Calculated properties

[DFT (PBE)] ordered Cd₀.₅Mg₀.₅SnO₃ [No. 146]: elastic constant C33 = 177.0 GPa, elastic constant C44 = 41.92 GPa, mh* (harmonic average over directions) = 2.342 m₀
[DFT (r2SCAN)] Bi₂Mg₂Ca [No. 164]: elastic constant C33 = 66.01 GPa, elastic constant C44 = 26.30 GPa, ν_VRH = 0.222, longitudinal sound velocity vl (polycrystalline) = 3.591 km s⁻¹, S-wave velocity of the polycrystalline material = 2.147 km s⁻¹, θD from elastic constants = 226.9 K
[rev-vdW-DF2] CdPb₂Cl₆ [No. 156]: elastic constant C33 = 19.41 GPa, elastic constant C44 = 7.97 GPa
[r2SCAN+D3(BJ)] ZnCd₂STe₂ [No. 156]: elastic constant C33 = 93.89 GPa, elastic constant C44 = 13.61 GPa, ν_VRH = 0.367, longitudinal sound velocity vl (polycrystalline) = 3.480 km s⁻¹, S-wave velocity of the polycrystalline material = 1.595 km s⁻¹, θD from elastic constants = 174.1 K
[DFT (PBEsol)] GaSc₂N₃ [No. 139]: elastic constant C33 = 366.3 GPa, elastic constant C44 = 155.4 GPa, ν_VRH = 0.220, longitudinal sound velocity vl (polycrystalline) = 8.792 km s⁻¹, S-wave velocity of the polycrystalline material = 5.268 km s⁻¹, θD from elastic constants = 787.1 K
[DFT (r2SCAN)] stannite HgCu₂SiTe₄ [No. 121]: elastic constant C33 = 71.48 GPa, elastic constant C44 = 33.05 GPa, ν_VRH = 0.305, longitudinal sound velocity vl (polycrystalline) = 3.653 km s⁻¹, S-wave velocity of the polycrystalline material = 1.935 km s⁻¹, θD from elastic constants = 212.0 K
[DFT (LDA)] ordered In₀.₂₅Ga₀.₂₅Al₀.₅N [No. 156]: elastic constant C33 = 379.6 GPa, elastic constant C44 = 77.02 GPa
[PBE+D3(BJ)] NaAsSe₂ [No. 166]: elastic constant C33 = 69.10 GPa, elastic constant C44 = 30.54 GPa, ν_VRH = 0.238, longitudinal sound velocity vl (polycrystalline) = 4.281 km s⁻¹, S-wave velocity of the polycrystalline material = 2.511 km s⁻¹, θD from elastic constants = 294.0 K
[DFT (LDA)] wurtzite zinc telluride: elastic constant C33 = 109.3 GPa, elastic constant C44 = 21.25 GPa, ν_VRH = 0.297, longitudinal sound velocity vl (polycrystalline) = 3.908 km s⁻¹, S-wave velocity of the polycrystalline material = 2.101 km s⁻¹, θD from elastic constants = 231.8 K; vs measured: ZnTe (F-43m): Poisson's ratio 0.3, longitudinal speed of sound 3.8 km/s (298 K), Debye temperature 223 K
[DFT (r2SCAN)] wurtzite indium phosphide [No. 186]: elastic constant C33 = 135.6 GPa, elastic constant C44 = 28.14 GPa, ν_VRH = 0.287, theoretical Vickers hardness (Hv, empirical model) = 5.109 GPa, longitudinal sound velocity vl (polycrystalline) = 4.910 km s⁻¹, S-wave velocity of the polycrystalline material = 2.684 km s⁻¹; vs measured: InP (F-43m): Poisson's ratio 0.36, microindentation hardness 4.1 GPa, longitudinal speed of sound 5.16 km/s; InP (zincblende, F-43m): transverse speed of sound 3.103 km/s (300 K, one of two shear modes)
[GFN1-xTB (tight binding)] PbSi₄C₃Ge₂ [No. 119]: elastic constant C33 = 175.8 GPa, elastic constant C44 = 79.65 GPa, ν_VRH = 0.276, longitudinal sound velocity vl (polycrystalline) = 6.416 km s⁻¹, S-wave velocity of the polycrystalline material = 3.571 km s⁻¹, θD from elastic constants = 467.1 K
[DFT (r2SCAN)] wurtzite CdS [P63mc]: elastic constant C33 = 92.51 GPa, elastic constant C44 = 14.73 GPa, ν_VRH = 0.372, longitudinal sound velocity vl (polycrystalline) = 4.189 km s⁻¹, S-wave velocity of the polycrystalline material = 1.890 km s⁻¹, θD from elastic constants = 215.9 K; vs measured: C33 93.9 GPa (hexagonal (6mm), single crystal), C44 15 GPa (greenockite, 298 K), Poisson's ratio 0.364 (isotropic average of measured elastic constants), longitudinal speed of sound 4.5 km/s (single crystal, 300 K, piezoelectrically active mode), transverse speed of sound 1800 m/s (hexagonal, point group 6mm, single crystal, shear mode), Debye temperature 219 K (wurtzite, 0 K)
[DFT (PBE)] PbTiSr₂O₆ [No. 123]: elastic constant C33 = 251.5 GPa, elastic constant C44 = 65.49 GPa
[optB88-vdW] α-SnO [P4/nmm]: elastic constant C33 = 30.55 GPa, elastic constant C44 = 23.47 GPa, ν_VRH = 0.259
[DFT (PBE)] Li₂ZrN₂ (lithium zirconium nitride) [No. 164]: elastic constant C33 = 191.3 GPa, elastic constant C44 = 103.8 GPa, ν_VRH = 0.165, longitudinal sound velocity vl (polycrystalline) = 8.095 km s⁻¹, S-wave velocity of the polycrystalline material = 5.126 km s⁻¹, θD from elastic constants = 773.4 K
[rVV10] GaAsP₂Te₆ [No. 146]: elastic constant C33 = 28.38 GPa, elastic constant C44 = 14.24 GPa, ν_VRH = 0.308
[r2SCAN+D3(BJ)] InBN₂ [No. 115]: elastic constant C33 = 448.7 GPa, elastic constant C44 = 116.8 GPa, ν_VRH = 0.281, longitudinal sound velocity vl (polycrystalline) = 7.696 km s⁻¹, S-wave velocity of the polycrystalline material = 4.244 km s⁻¹, θD from elastic constants = 654.8 K
[DFT (LDA)] ordered Sc₀.₅In₀.₅N [No. 123]: elastic constant C33 = 335.4 GPa, elastic constant C44 = 133.0 GPa, ν_VRH = 0.247, longitudinal sound velocity vl (polycrystalline) = 7.517 km s⁻¹, S-wave velocity of the polycrystalline material = 4.359 km s⁻¹, θD from elastic constants = 634.5 K
[DFT (PBEsol)] PbSi5 [P3m1]: elastic constant C33 = 141.0 GPa, elastic constant C44 = 36.14 GPa, ν_VRH = 0.280, longitudinal sound velocity vl (polycrystalline) = 5.346 km s⁻¹, S-wave velocity of the polycrystalline material = 2.955 km s⁻¹, θD from elastic constants = 344.3 K
[DFT (PBE)] GeSi2 [I-4m2]: elastic constant C33 = 138.2 GPa, elastic constant C44 = 70.24 GPa, ν_VRH = 0.202, theoretical Vickers hardness (Hv, empirical model) = 8.870 GPa, longitudinal sound velocity vl (polycrystalline) = 6.884 km s⁻¹, S-wave velocity of the polycrystalline material = 4.208 km s⁻¹
[RPBE] MgKP [No. 129]: elastic constant C33 = 32.92 GPa, elastic constant C44 = 14.61 GPa, ν_VRH = 0.206, longitudinal sound velocity vl (polycrystalline) = 5.106 km s⁻¹, S-wave velocity of the polycrystalline material = 3.107 km s⁻¹, θD from elastic constants = 342.7 K
[DFT (PBE)] ordered Sc₀.₅Al₀.₅N [No. 123], under an applied pressure of 6 GPa: elastic constant C33 = 421.9 GPa, elastic constant C44 = 202.5 GPa
[DFT (PBE)] trigonal tellurium [No. 154]: elastic constant C33 = 65.03 GPa, elastic constant C44 = 31.92 GPa, ν_VRH = 0.212, longitudinal sound velocity vl (polycrystalline) = 2.682 km s⁻¹, S-wave velocity of the polycrystalline material = 1.621 km s⁻¹, θD from elastic constants = 163.6 K; vs measured: C33 70.8 GPa (trigonal, single crystal, 298 K), C44 31.3 GPa (single crystal, 295 K, sound velocity), Poisson's ratio 0.33 (hexagonal), longitudinal speed of sound 2610 m/s, transverse speed of sound 1.41 km/s (polycrystal, 98% dense, ultrasonic pulse-echo), Debye temperature 152 K (calorimetric, low-temperature limit)
[PBE+D3(BJ)] MgBr₂ (magnesium bromide) [No. 166]: elastic constant C33 = 23.86 GPa, elastic constant C44 = 4.87 GPa, ν_VRH = 0.268